When indium(III) arsenide (InAs) in P63mc, hexagonal (fixed InP cell) is calculated with MACE-MPA-0+D3(BJ) (machine-learned potential), the shear modulus (Hill average) is 17.52 GPa, the Young's modulus (Hill average) is 49.26 GPa, the elastic constant C11 is 110.6 GPa, the elastic constant C12 is 86.78 GPa, the elastic constant C13 is 61.32 GPa and the elastic constant C33 is 147.4 GPa. Experimentally, unstrained InAs (F-43m) has a shear modulus of 28 GPa and a Young's modulus of 76 GPa (polycrystal).
When Co3VSi8 in Cmmm, orthorhombic is calculated with PET-OMat-S (machine-learned potential) (remark: doubtful: it relaxed to a cell whose proportions differ from the given one's by over 8%), the lowest optical phonon at the zone centre (negative if imaginary) is -129.5 cm⁻¹.
We ran PBEsol on CdP2O6 in C2/m and found that its volume is 10.1 Å³ per atom. When CdP2O6 (C2/c) is measured, the volume is 13.41 Å³/atom (296 K, diffraction).
When a two-dimensional (2D) nanosheet of ordered In0.5Ga0.5S0.5Se0.5 (biaxially strained in plane by +1.5%) is calculated with LDA, the mean distance to the nearest neighbour is 2.486 Å, the height between the outermost atoms is 4.915 Å, the shortest distance from In to its first shell of neighbours is 2.571 Å and the longest distance from In to its first shell of neighbours is 2.576 Å.
We ran LDA on Ge4SSeTe2 in Pm (remark: doubtful: the gap is so narrow that the bands may be inverted) and found that its hole mass (harmonic mean over directions) is 0.190 m_e.
We ran PBEsol on HfTa5C3Si3 in Cm, monoclinic and found that its volume is 13.9 Å³ per atom.
When Sn2Rb2O3 in R-3m, rhombohedral ((0001) in-plane biaxial strain of +1%) is calculated with AM05 (remark: doubtful: the differences between the cells may be largely numerical noise or rounding), the mean electron mass is 0.34 electron masses.
When tetragonal diiron arsenide in P4/nmm, tetragonal ((001) in-plane biaxial strain of +0.75%) is calculated with PET-OMat-S (machine-learned potential), the energy relative to the unstrained cell is 0.727 meV/atom and the mean in-plane stress, positive in tension is 1.152 GPa.